Calculated properties

Within optB88-vdW, PtSnSe (Pca2$_1$, #29) is found to have a calculated direct gap E$_g$,dir of 0.561 eV. Within LDA, a neutral vacancy on the Ge sublattice (6-fold site) in Sn$_3$Ge$_2$SiN$_8$ (R3m, #160) (56-atom supercell, elemental reference states) (remark: doubtful: it includes the strain energy of another functional's geometry) is found to have a defect formation enthalpy ΔH$_f$ of 6.38 eV. Au-site Cd in AuAg (P$\bar{6}$m2, #187) (dopant: Cd, 5.56%) was studied in r2SCAN (remark: doubtful: differences from other cells or methods may come from unequal k-meshes, smearings or other settings), where its cell length a equals 2.907 angstrom, its lattice constant c equals 4.794 angstrom and its relative change in volume per atom equals 0.756 %. Within DD-PBE0, Zn$_2$InAl$_3$O$_8$ (R$\bar{3}$m, #166) is found to have a calculated maximum gap around the Fermi energy of 5.703 eV and a calculated energy gap between occupied and unoccupied states of 5.703 eV. Within HISS, CuZn$_3$InS$_5$ (P1, #1) is found to have a calculated maximum gap around the Fermi energy of 2.846 eV and a calculated energy gap between occupied and unoccupied states of 2.846 eV. Within PBEsol, a TbScGe(001) slab (I4/mmm, #139) (7.7 Å thick) is found to have a γ$_{surf}$ of 0.87 J/m2. Within optPBE-vdW, Se-site Sb in Sr$_3$Sc$_2$Cu$_2$O$_5$Se$_2$ (I4/mmm, #139) (1-in-4 replacement) is found to have a calculated maximum gap around the Fermi energy of 1.421 eV and a calculated energy gap between occupied and unoccupied states of 0.000 eV. As measured, undoped Sr3Sc2Cu2O5Se2 (I4/mmm) has a band gap of 2.9 eV. Within PBEsol, a neutral S antisite on the P site in Cs$_2$NiP$_2$S$_6$ (P2$_1$/c, #14) (44-atom supercell, elemental reference states) is found to have a defect formation enthalpy ΔH$_f$ of 2.42 eV. Within PBEsol+DMFT, the (10-10) surface of Nb2ZnAl3 (P63/mmc) (4.4 Å film) is found to have a calculated bandgap energy of 0.00 eV. CaAg2 (C2/c) was studied in r2SCAN, where its average volume per atom equals 23.1 Å^3/atom. Experiment gives CaAg2 (Imma) a volume of 23.05 Å³/atom (diffraction). FePtNi$_2$ (I4/mmm, #139) was studied in r2SCAN, where its cell length a equals 3.663 angstrom and its lattice constant c equals 21.89 angstrom. A nanosheet of SnSSe (P6$_3$mc, #186) (layer count 3) was studied in r²SCAN+D3(BJ) (remark: doubtful), where its ionization energy equals 6.67 eV.